Computed values

Crystal & Symmetry & System & measured & Functional & Remark & Result \\
\hline
FeTi$_2$H$_2$ & I4/mmm & - & - & DFT (r2SCAN) & - & cell length a 2.911 Å; cell length c 11.05 Å; ρ 5.450 g cm⁻³; average distance from each atom to its closest neighbor 2.046 Å \\
hexagonal delafossite CuScO$_2$ & - & -1% uniaxial strain along [0001] & - & DFT-PBEsol & - & energy relative to the unstrained structure 1.217 meV per atom; uniaxial stress σ (positive in tension) -3.095 GPa \\
chalcopyrite CuInS2 & I-42d & +3% biaxial strain in the (001) plane, other dimensions held & - & vdW-DF-cx & - & energy relative to the unstrained structure 17.29 meV per atom; average in-plane stress (σ$_{xx}$ + σ$_{yy}$)/2 (tensile > 0) 3.858 GPa \\
rocksalt yttrium monoselenide & Fm$\bar{3}$m & - & volume = 23.76 Å³/atom (diffraction) & DFT-PBEsol & - & mean atomic volume 23 Å^3/atom \\
CaCo2P2 & I4/mmm & - & - & hybrid DFT (HSE06) & - & lowest q = 0 optical phonon frequency ν$_{opt}$ (minus sign if imaginary) 203.1 cm^-1 \\
NiYSb & F$\bar{4}$3m & - & - & PBEsol+DMFT & - & largest paramagnetic-state d-shell local moment at long times 0.019 Bohr magnetons; highest instantaneous on-site magnetic moment of the d electrons 0.949 Bohr magnetons \\
ordered Mg$_{0.5}$Zn$_{0.5}$Zr$_{0.5}$Ti$_{0.5}$N$_2$ & P2/m & - & - & PET-MAD-S 1.6 (machine-learned potential) & - & Debye characteristic temperature from elastic data 704.6 K \\
Ba4Tl3InBi2As2 & Cm & - & - & hybrid DFT (HSE06) & doubtful: it includes the strain energy of another functional's geometry & E$_{mix}$ (ref. Ba$_4$Tl$_3$InAs$_4$ and Ba$_4$Tl$_3$InBi$_4$, both Cm) 16.39 meV per atom \\
Ni5PtB6 & Cm & - & - & DFT (r2SCAN) & - & mean atomic volume 9 Å^3/atom \\
SbAlSe$_3$ & R3m & - & - & optB86b-vdW & - & heat of formation -0.5 eV/atom \\
Sn5Ge4Pb3 & Cm & - & - & DFT (r2SCAN) & without LO-TO splitting & highest Γ-point phonon frequency 225 cm^-1 \\
AlNiCrTi & F$\bar{4}$3m & - & - & RPA@PBEsol & doubtful: it includes the strain energy of another functional's geometry & heat of formation -0.2 eV/atom \\
AgAl3As2Te2 & P-4m2 & - & - & PET-MAD-S 1.6 (machine-learned potential) & - & single-crystal elastic constant C44 27.35 GPa; VRH Poisson's ratio 0.308; longitudinal wave velocity of the polycrystalline aggregate 4.354 km s⁻¹; shear sound speed (polycrystalline) 2.293 km s⁻¹; Debye characteristic temperature from elastic data 255.6 K \\
HfPbSe$_3$ & P$\bar{1}$ & - & - & PET-MAD-S 1.6 (machine-learned potential) & - & heat of formation -1.1 eV/atom \\
CdCa$_4$SrSe$_6$ & C2/m & - & - & DFT (r2SCAN) & without LO-TO splitting & highest Γ-point phonon frequency 234 cm^-1 \\
Cs2K2OCl2 & I4/mmm & - & - & MS-B86bl & doubtful & orientationally averaged effective hole mass (harmonic average) 2.054 m_0 \\
Cu2O & Pn-3m & +3% shear strain between [110] and [001] & - & DFT (LDA) & - & lowest q = 0 optical phonon frequency ν$_{opt}$ (minus sign if imaginary) 45.62 cm^-1 \\
MgCa$_4$Te$_4$S & Immm & - & - & DFT-PBEsol & - & bulk modulus K 45 GPa \\
PtNb$_4$ & Fmmm & - & - & DFT (r2SCAN) & - & mean atomic volume 17 Å^3/atom \\
AlFe$_2$Si & P4/mmm & -2.4% biaxial strain in the (100) plane & - & MS-B86bl & - & electronic density of states near the Fermi level (within about 0.2 eV) 0.757 states/eV per atom; average Fermi velocity 2.923 10⁵ m/s; energy relative to the unstrained structure 16.32 meV per atom; average in-plane stress (σ$_{xx}$ + σ$_{yy}$)/2 (tensile > 0) -10.67 GPa \\
LiSc2NbO6 & R3 & - & - & PBEsol0+SOC & - & mean atomic volume 11 Å^3/atom \\
InTi$_2$LaC & P4/mmm & on the lattice of LaTi2AlC & - & DFT (r2SCAN) & - & lowest q = 0 optical phonon frequency ν$_{opt}$ (minus sign if imaginary) -59.60 cm^-1 \\
PdFe$_4$Zr & F$\bar{4}$3m & - & - & MACE-MPA-0 (machine-learned potential) & without LO-TO splitting & highest Γ-point phonon frequency 243 cm^-1 \\
IrLu & P6$_3$/mmc & - & - & DFT-PBEsol & - & electronic density of states near the Fermi level (within about 0.2 eV) 0.953 states/eV per atom; average Fermi velocity 3.732 10⁵ m/s \\